Calculated properties

ZnTiIr2 [Fm-3m]; PET-OMAD-S (machine-learned potential); volume per atom: 13.8 Å³/atom
Mo2SSe3 [P-3m1]; PBE+D3(BJ); volume per atom: 19.1 Å³/atom
rutile SnO2 [P42/mnm]; r²SCAN; volume per atom: 12.1 Å³/atom [lab value: volume = 11.91 Å³/atom (diffraction)]
MgSn7O8 [I4mm]; MACE-MPA-0+D3(BJ) (machine-learned potential); volume per atom: 17.9 Å³/atom
SrCaZr2O6 [P4mm]; rigid-ion Morse (force field) (remark: doubtful); volume per atom: 14.2 Å³/atom
Al4P3As [P-4m2]; AM05; volume per atom: 21.3 Å³/atom
Hf5NbN6 [P-3m1], -0.5% isotropic strain within the (0001) plane; PET-OMAD-S (machine-learned potential); volume per atom: 11.2 Å³/atom
PbTaCSn [P3m1]; PET-OMat-S (machine-learned potential); volume per atom: 21.6 Å³/atom
W2B [I4/mcm], -1% isotropic strain within the (001) plane; PET-OMat-S (machine-learned potential); volume per atom: 12.3 Å³/atom [lab value: unstrained W2B (I4/mcm): volume = 12.26 Å³/atom (diffraction)]
HfMoN2 [P-6m2]; PET-OMat-S (machine-learned potential); volume per atom: 12.6 Å³/atom
Zr3CN2 [P-3m1]; PET-OMat-S (machine-learned potential); volume per atom: 12.5 Å³/atom
InGaAs2 [P3m1]; PET-OMAD-S (machine-learned potential); volume per atom: 25.5 Å³/atom
Na3SbAs2Cl2 [Fmm2]; LDA; volume per atom: 22.7 Å³/atom
LiAlZr2Se6 [Pmm2], at a pressure of 2 GPa; MACE-MPA-0 (machine-learned potential); volume per atom: 27.2 Å³/atom
W3Mo5 [C2/m]; PET-OMAD-S (machine-learned potential); volume per atom: 15.5 Å³/atom
La4PdGe8 [Pmm2], at a pressure of 5 GPa; PBEsol; volume per atom: 21.7 Å³/atom
33R-SiC, +0.5% [1-100] uniaxial strain; Tersoff (force field); volume per atom: 10.4 Å³/atom [lab value: unstrained SiC (P3m1): volume = 10.35 Å³/atom (diffraction)]
Ti3Co3GeSi2 [P-62m]; AM05; volume per atom: 12.8 Å³/atom
TaCrC2 [P-6m2]; PBE; volume per atom: 11.7 Å³/atom
In3Ga4Sb2As5 [R3m]; PET-OMAD-S (machine-learned potential); volume per atom: 26.8 Å³/atom
KCrAs2O7 [C2], -4.5% isotropic strain within the (001) plane; SevenNet-0 (machine-learned potential) (remark: doubtful: the cells may differ in a second way, such as a distortion that only some of them made, so their differences needn't come from the stated change); volume per atom: 18.3 Å³/atom
BaSrTa2O6 [P4/mmm], -0.8% [100] uniaxial strain; PET-MAD-S 1.6 (machine-learned potential); volume per atom: 13.3 Å³/atom
MgScAgTl [F-43m]; PET-OMat-S (machine-learned potential); volume per atom: 21.0 Å³/atom
Si5C7 [Cm], -0.5% isotropic strain within the (010) plane; r²SCAN; volume per atom: 10.4 Å³/atom
SnGe4S5 [R3m]; PBEsol; volume per atom: 20.1 Å³/atom
Ca2ZnN2 [I4/mmm], +0.8% isotropic strain within the (001) plane; PET-MAD-S 1.6 (machine-learned potential); volume per atom: 16.2 Å³/atom [lab value: unstrained Ca2ZnN2 (I4/mmm): volume = 16.26 Å³/atom (diffraction)]
Ta2O5 [C2/m]; PET-OMat-S (machine-learned potential); volume per atom: 18.6 Å³/atom [lab value: Ta2O5 (Pmmm): volume = 12.73 Å³/atom (diffraction)]
Cu3Se2 [P4mm]; PBE; volume per atom: 17.4 Å³/atom [lab value: Cu3Se2 (P-421m): volume = 17.56 Å³/atom (diffraction)]
HfPt3Si4 [Pm]; PBE; volume per atom: 16.3 Å³/atom
ZnIrAs2 [R3m]; PBEsol; volume per atom: 21.2 Å³/atom
W3Ni2Al4 [C222], at a pressure of 2.5 GPa; EAM (force field); volume per atom: 15.7 Å³/atom
SrPbTi2O6 [P4/mmm], -1.2% biaxial strain in the (001) plane; r²SCAN; volume per atom: 11.9 Å³/atom